DFT-r2SCAN gives LuY9Co8Al6 [Pm] a mean atomic volume of 19.5 Å³/atom. DFT-r2SCAN predicts that Co$_4$Si$_2$Sr [P4/nmm] has a mean atomic volume of 15.9 Å³/atom. DFT-r2SCAN predicts that tetragonal Ni$_3$P has a mean atomic volume of 10.6 Å³/atom. Experimentally, it has a volume of 10.98 Å³/atom (diffraction). DFT-HSE06 gives AgBO$_4$Si [R3c] a mean atomic volume of 12.6 Å³/atom. DFT-HSE06 predicts that AgGaO$_4$Zn$_2$ [I$\bar{4}$2m] has a mean atomic volume of 12.7 Å³/atom. r2SCAN+rVV10 gives Ca$_2$GaO$_6$Sb [R3] a mean atomic volume of 12.4 Å³/atom. DFT-r2SCAN predicts that CoNi$_6$Pb [P4/nmm] has a mean atomic volume of 13.2 Å³/atom. r2SCAN+rVV10 predicts that I$_6$SnV$_2$ [R3m] has a mean atomic volume of 35.0 Å³/atom. r2SCAN+U predicts that Al$_3$Co$_2$O$_8$Sc [P2$_1$] has a mean atomic volume of 10.0 Å³/atom. r2SCAN+U gives GeMoO$_5$ [C2/c] a mean atomic volume of 13.6 Å³/atom. r2SCAN+U gives FeGaO$_3$ [C2/m] a mean atomic volume of 10.9 Å³/atom. DFT-r2SCAN predicts that Rb2Hg3C22 [P2/m] has a mean atomic volume of 14.2 Å³/atom. DFT-PBEsol predicts that La3GaC [Pnma] has a mean atomic volume of 26.2 Å³/atom. r2SCAN+rVV10 predicts that CaMgSe$_2$ [Fd$\bar{3}$m] has a mean atomic volume of 22.9 Å³/atom. r2SCAN+rVV10 gives AgGaP$_2$S$_6$ [P$\bar{3}$1c] a mean atomic volume of 20.5 Å³/atom. DFT-HSE06 predicts that O$_3$Te [Pnma] has a mean atomic volume of 11.8 Å³/atom. Measurements on O3Te (R-3c) find a volume of 11.27 Å³/atom (diffraction).